Calculations on Hg2Zn3S4Se (R3m) with PET-OMAD-S (machine-learned potential) (remark: without LO-TO splitting) yield a highest zone-center phonon of 331 cm-1.
With LDA, we obtain for monoclinic MgZnSi₂N₄ (P2₁, monoclinic) (-3% uniaxial strain along [001]) (remark: doubtful) a hole mass (harmonic mean over directions) of 1.310 m_e.
With r2SCAN, we obtain for NbMo3S7Se (P3m1) a density of states within about 0.4 eV of the Fermi level of 0.182 states/eV per atom.
Calculations on hexagonal CuTe (P6₃/mmc, hexagonal) (at 2.5 GPa) with PBEsol yield a volume of 23 Å³/atom. When CuTe (Pmmn) at ambient pressure is measured, the volume is 22.45 Å³/atom (diffraction).
With PBEsol, we obtain for orthorhombic AuInH₄ (Cmmm, orthorhombic) (at 4.5 GPa) a density of states within about 0.2 eV of the Fermi level of 0.123 states/eV per atom.
Calculations on trigonal Ge₂In₂O₅ (P3̄m1, trigonal) with LDA yield a calculated band gap of 0.3 eV.
With PBEsol, we obtain for BSbO4 (P3121) a formation energy of -1.6 eV/atom.
With optB88-vdW, we obtain for wurtzite MgTe (P63mc) (-0.75% biaxial strain in the (0001) plane) a hole mass (harmonic mean over directions) of 0.498 m_e, an energy relative to the unstrained cell of 0.862 meV/atom and a mean in-plane stress, positive in tension of -0.492 GPa.
Calculations on rhombohedral CaAl₂SnO₆ (R32, rhombohedral) (at 10 GPa) with rigid-ion Morse (force field) yield a volume of 10 Å³/atom.
Calculations on cubic RbAgF₃ (Pm3̄m, cubic) (started as I4/mcm) with WC yield a density of states within about 0.4 eV of the Fermi level of 0.253 states/eV per atom.
With r2SCAN, we obtain for monoclinic Hf₂ZrGeO₈ (Cm, monoclinic) (on the lattice of Hf2TiGeO8) (remark: doubtful) a hole mass (harmonic mean over directions) of 4.670 m_e.
Calculations on orthorhombic HgZn₃Se₂Te₂ (Pmm2, orthorhombic) with Stillinger-Weber (force field) yield a volume of 27 Å³/atom.
Calculations on tetragonal Pb₂InVO₆ (P4/mmm, tetragonal) with LDA yield a volume of 12 Å³/atom.
With mBJ, we obtain for rhombohedral BaSnF₆ (R3̄, rhombohedral) (-0.75% biaxial strain in the (0001) plane) (remark: doubtful) a hole mass (harmonic mean over directions) of 9.335 m_e.
Calculations on orthorhombic Li₂Si₂O₅ (Ccc2, orthorhombic) with r2SCAN yield a calculated smallest direct gap of 5.966 eV.
With rev-vdW-DF2, we obtain for rhombohedral ZrHfPtSe₆ (R3, rhombohedral) a formation energy of -1.0 eV/atom.
With PBE, we obtain for tetragonal BaCo₈P₄ (I4/m, tetragonal) a magnetic moment of 0.0 μB/atom.
With PBE+U, we obtain for tetragonal CoP₂O₄ (P4₂/mbc, tetragonal) a volume of 14 Å³/atom.
With LDA, we obtain for monoclinic GaAl₃AsSb₃ (Cm, monoclinic) (+1% biaxial strain in the (100) plane) a calculated band gap of 0.4 eV.
Calculations on tetragonal LiBiS₂ (P4/mmm, tetragonal) (+1.5% biaxial strain in the (001) plane) with PBEsol yield a volume of 22 Å³/atom.
Calculations on monoclinic HfZrGe₂O₈ (C2/m, monoclinic) with PBEsol yield a lowest optical phonon at the zone centre (negative if imaginary) of -90.82 cm⁻¹.
With PBEsol, we obtain for hexagonal Zr₂PbO₃ (P6̄m2, hexagonal) (at 3 GPa) a lattice constant a of 3.108 Å, a lattice constant c of 9.914 Å, a density of 8.763 g/cm³, a mean distance to the nearest neighbour of 2.306 Å, a shortest distance from Pb to its first shell of neighbours of 2.913 Å and a longest distance from Pb to its first shell of neighbours of 3.108 Å.
With r2SCAN, we obtain for SnHfO4 (P-421m) (remark: doubtful: two programs disagree under PBEsol) a bulk modulus of 221 GPa.
With LDA, we obtain for orthorhombic GeF₂ (P2₁2₁2₁, orthorhombic) a formation energy of -2.2 eV/atom. When GeF2 (P212121) is measured, the formation enthalpy is -157.3 kcal/mol (single crystal, 298 K, fluorine bomb calorimetry).